First-principles data

Sr3ScRhO6 in R-3c by LDA → computed widest DOS gap near the Fermi level E_F 2.172 eV, computed gap between the highest occupied and lowest unoccupied levels 2.172 eV
ordered Cd0.6Zn0.4Se0.6Te0.4 in P1, Bi substitutional on Se (Bi_Se) (next to 4 Cd), sublattice concentration 1/9 by r2SCAN → a-axis lattice constant 4.329 Å, b lattice parameter 6.119 Å, lattice constant c 11.61 Å, avg. dopant–NN distance (4 neighbors) 2.810 Å, relative variation of the volume per atom 1.715 %
Ca4SnP in P4/mmm, Bi substituting for Sn, 1 in 4 by HSE06 → density of states within about 0.4 eV of the Fermi energy 0.340 states/eV per atom
CoPd4Al5 (101) in P4/mmm, 8.7 Å thick film by HSE06 (remark: doubtful) → E_vac − E_F 4.20 eV
HgTl2SnI4 (010) in C2/m, 11.6 Å thick film by HSE06 → surface energy γ 0.12 J m-2
Ti5Ge in Cmmm by AM05 → density of states within about 0.4 eV of the Fermi energy 1.300 states/eV per atom
MgCo4Ge6 in I-42m, (001) surface, 4.3 Å film by HSE06 (remark: doubtful: it includes the strain energy of another functional's geometry) → surface energy γ 1.70 J m-2
LaIrAl2 (001) in Cmcm, 11.0 Å thick film by r2SCAN → surface energy γ 1.38 J m-2
HfCu2 in I4/mmm by PET-OMat-S (machine-learned potential) → E_form -0.14 eV/atom
ordered In0.25Ga0.75P in Pm-3m by HSE06 → computed band-gap energy 0.00 eV
InRhF6 in R-3, Co substitutional on Rh (Co_Rh), sublattice concentration 1/4 by mTASK → total spin magnetic moment of the cell 4 μ_B, maximum spin magnetic moment on a single atom 3.270 μ_B
Sc4HfPd5 in P4/mmm, (110) surface, 9.2 Å film by HSEsol (remark: doubtful) → density of states within about 0.2 eV of the Fermi energy 0.541 states/eV per atom
Hf2IrAl8 in P4/mmm, neutral interstitial O (O_i), 33 atoms per supercell, pure elements as reference by PBEsol → formation energy E_f -3.16 eV
NbMo3Se7Te in P1, Al substitutional on Mo (Al_Mo) (next to 5 Se and 1 Te), sublattice concentration 1/6 by r²SCAN+D3(BJ)-ATM → density of states within about 0.4 eV of the Fermi energy 0.497 states/eV per atom
BaGa2Ge2 (100) in I4/mmm, 17.8 Å thick film by HSE12s → E_vac − E_F 3.73 eV
InAl5N5As in P3m1, C substitutional on N (C_N) (site 1 of 5), sublattice concentration 1/15 by r²SCAN+SOC → density of states within about 0.4 eV of the Fermi energy 0.059 states/eV per atom
Cu4SnSb in F-43m, neutral Sn vacancy (V_Sn), 24-atom simulation cell by PBEsol → density of states within about 0.4 eV of the Fermi energy 0.350 states/eV per atom
lutetium(III) telluride (Lu2Te3) in Fddd, neutral interstitial H (H_i), 40-atom simulation cell by r2SCAN → maximum change in position of a host atom 0.336 Å
SrCa2O3 in P-3m1 by N12-SX → computed widest DOS gap near the Fermi level E_F 5.045 eV, computed gap between the highest occupied and lowest unoccupied levels 5.045 eV
FeRh4ZnPb2 in P4/mmm by PBEsol+DMFT → computed band-gap energy 0.00 eV
strontium zinc oxide (SrZnO2) in Pnma, (010) surface, 5.0 Å thick film by r²SCAN+D4 → electron affinity 2.60 eV
ordered Ba0.5Sr0.5CuSi, (11-20)-cut slab, ≈8-Å-thick layer by r2SCAN → E_vac − E_F 3.14 eV
Ni3B2 in C2/m by MACE-MPA-0 (machine-learned potential) → cell volume per atom 8.6 Å3/atom
Ge3Sb2SeTe5 in Cm, neutral Te vacancy (site 5 of 5), 33-atom cell, from the pure elements by r²SCAN+SOC (remark: doubtful: it includes the strain energy of another functional's geometry) → formation energy E_f 2.02 eV
germanium carbide (GeC) in P2/m by LDA → computed band-gap energy 0.23 eV
PtNi4CuAl6 in P4mm, neutral Ni vacancy (V_Ni) (site 2 of 4), 24-atom simulation cell by r2SCAN → average outward relaxation of the first-neighbor shell around the defect -0.042 Å, maximum change in position of a host atom 0.047 Å
MnAu3 in I4/mmm by r2SCAN → computed band-gap energy 0.00 eV
mohite (dicopper tin trisulfide) by SevenNet-0 (machine-learned potential) → cell volume per atom 20.4 Å3/atom [experimental value: volume = 20.11 Å³/atom (diffraction)]
FeSi-type cobalt monosilicide, Al substitutional on Co (Al_Co), 3.12% Al substitution by r2SCAN → a-axis lattice constant 4.398 Å, avg. dopant–NN distance (13 neighbors) 2.551 Å, relative variation of the volume per atom 1.066 %
La3GaO (110) in P4/mmm, 10.7 Å thick film by rMS-RPBEl (remark: doubtful: it includes the strain energy of another functional's geometry) → surface energy γ 0.59 J m-2
L12 ZrAl3 in Pm-3m, Nb substituting for Zr, 1 in 8 by optB88-vdW → density of states within about 0.4 eV of the Fermi energy 0.450 states/eV per atom
ordered Bi4Se2.5S0.5 in C2/m by PET-OMAD-S (machine-learned potential) (remark: doubtful: it includes the strain energy of another functional's geometry) → E_form -0.27 eV/atom